Calculations on Ti substituting for Hf in HfPd3 [Pm-3m] (1 in 8) with HSE06 (remark: doubtful: the run may have ended in a false, metastable or unconverged electronic or spin state) yield a spin polarisation near the Fermi level of 57.75 %, a total magnetic moment per cell of 0.903 Bohr magnetons and a maximum local spin moment of 0.884 Bohr magnetons.
When NiSi (Pnma) is measured, the formation enthalpy is -86.3 kJ/mol. With PBEsol, we obtain for MnP-type nickel monosilicide [Pnma] a heat of formation of -0.6 eV/atom.